DFT results

[MACE-MPA-0 (machine-learned potential)] ordered Ta1.5Nb0.5O5 [Pm], neutral O vacancy defect (site 8 of 10), 28-atom simulation cell, with respect to the elemental phases: formation energy = 5.42 eV
[GFN1-xTB (tight binding)] Si7Ge [P-43m]: computed band gap = 0.23 eV
[DFT (PBEsol)] ordered FeSn0.5Si0.5 [P-6m2]: volume = 14.5 Å³ per atom
[DFT (PBEsol)] rock-salt CTi [Fm-3m], (001) face, film thickness 12.9 Å: density of states within about 0.2 eV of the Fermi level = 0.132 states/eV per atom
[r²SCAN+rVV10] S7SeTaW2Zr [Pm]: computed band gap = 0.00 eV
[DFT-LDA] zinc-blende InP [F-43m], (110) surface, 6.2 Å film: electron affinity = 4.92 eV [expt.: electron affinity 4.4 eV ((110) face, derived from the photoelectric threshold)]
[DFT (PBE)] Mg2O6SiTi [R3], neutral Ti vacancy defect, 40-atom supercell: net spin moment of the cell = 4 μB, largest spin moment on one atom = 0.498 μB
[MACE-MPA-0 (machine-learned potential)] Mg3O8Sn2Zn [R-3m]: transverse speed of sound in a polycrystal = 3.533 km/s, elastic Debye temperature = 518.4 K
[r2SCAN meta-GGA] alpha-Tl, (0001) face, film thickness 11.1 Å: work function = 3.48 eV [expt.: Tl (P63/mmc): work function 3.84 eV (compiled value for the polycrystalline element)]
[r2SCAN meta-GGA] GaP, (110) face, film thickness 5.8 Å: ionization potential = 5.60 eV [expt.: ionisation energy 5.98 eV (single crystal, (110) face, 1x1 surface)]
[DFT (PBEsol)] Al5Cu [P-3m1], neutral Al vacancy defect (site 2 of 5), Al-rich case, periodic cell with 48 atoms (remark: doubtful): formation energy = 0.88 eV
[HSE06@PBE] Pb5S4Se [C2/m], (100) surface, 12.3 Å film: ionization potential = 5.22 eV
[DFT (PBE)] Al2InN3 [Pm]: mean distance from In to its 4 nearest neighbours = 2.141 Å
[PET-OMAD-S (machine-learned potential)] CGe2Si2Sn [Imm2], (100) face, film thickness 5.8 Å: surface energy = 1.17 J/m²
[DFT (PBE)] Hf3S3Sb2 [P-62m], (10-10) face, film thickness 18.8 Å: work function = 4.35 eV
[DFT (PBEsol)] GeHgV6 [Pm-3]: lattice constant a = 4.809 Å, density = 8.644 g/cm³, mean distance to the nearest neighbour = 2.390 Å, mean distance from Hg to its 12 nearest neighbours = 2.714 Å
[PET-MAD-S 1.6 (machine-learned potential)] Cs3RbF4 [Pm-3m]: transverse speed of sound in a polycrystal = 1.639 km/s, elastic Debye temperature = 183.5 K
[MACE-MPA-0 (machine-learned potential)] Pd3Pt2 [C2/m]: bulk modulus = 190 GPa
[LAK] SrTe, thin (001)-oriented layer, thickness t ≈ 13 Å: electron affinity = 2.41 eV
[AM05] SrCaN [P2/m], (110) surface, 9.5 Å film (remark: doubtful: it includes the strain energy of another functional's geometry): surface energy = 0.71 J/m²
[r2SCAN meta-GGA] monoclinic HfO2 [P21/c], (001) surface, 5.3 Å film (remark: doubtful: it includes the strain energy of another functional's geometry): surface energy = 1.45 J/m²
[DFT (PBE)] alpha-cristobalite-like CO2, (100) face, film thickness 6.0 Å: electron affinity = 3.80 eV
[r²SCAN+D3(BJ)] MoS3SeW [Cm], nanosheet, 1L nanosheet (remark: doubtful): electron affinity = 4.24 eV
[r2SCAN meta-GGA] Sn3PbTe4 [Pm-3m], neutral Te vacancy (next to 2 Pb and 4 Sn), 32-atom cell: mean outward shift of the defect site's first shell of neighbours = -0.106 Å, largest shift of a host atom = 0.262 Å